Calculated properties

[PBEsol] (11-20)-oriented Ir3Co surface (P-6m2), 4.0 Å film: net spin moment = 0.67 Bohr magnetons per atom
[DD-r2SCANH] indium monosulfide (Pnnm): theoretical width of the largest electronic gap close to EF = 2.391 eV, theoretical E_gap (HOMO-LUMO) = 2.391 eV; vs expt.: band gap = 2.11 eV (orthorhombic, single crystal, 10 K, optical absorption)
[HSE06] HgWO4 (C2/c), N substituting for O (4-fold site), 1 in 16 (remark: doubtful: it includes the strain energy of another functional's geometry): energy of substitution = 4.30 eV
[r2SCAN] Y3RhGa3Sn2, slab model of the (10-10) surface, about 12 Å thick (on the ordered crystal's own axes), with Pb for the outermost Sn: density of states N(E) averaged over approximately EF ± 0.2 eV = 0.528 states/eV per atom
[r2SCAN] ordered MgGa0.5AlIn0.5O4 (Cm): strong optical absorption onset E_onset at 10 μm⁻¹ = 4.879 eV, reflectance R at λ = 589 nm = 8.563 %, n at 589 nm = 1.827, extinction coefficient κ (λ = 589 nm) = 0.000, n at 193 nm = 1.998, extinction coefficient κ (λ = 193 nm) = 0.267
[HSE06] thallium oxychloride, I_Cl in a sheet, 1 in 8 (remark: doubtful): electron affinity (EA) = 5.80 eV
[r2SCAN] TiCoGe (Pnma): formation energy = -0.58 eV atom⁻¹
[N12] gold oxychloride (R-3), P_O, 1 in 12 (remark: doubtful: it includes the strain energy of another functional's geometry): energy of substitution = 0.74 eV
[HSEsol] (110)-oriented ordered Ba0.5Sr1.5Zn surface (C2/m), 8.6 Å film: theoretical VBM–CBM gap = 0.00 eV
[rVV10] Co2AlSi2 (P-3m1), Sn_Al, 1 in 9 (remark: doubtful: it includes the strain energy of another functional's geometry): energy of substitution = 2.30 eV
[r2SCAN] CoC4N2H8O4 (C2/m): largest single-site spin moment (m_max) = 2.657 Bohr magnetons
[AM05] (101)-oriented Zr2Ni2Sb surface (P4/mbm), 9.6 Å film: theoretical VBM–CBM gap = 0.00 eV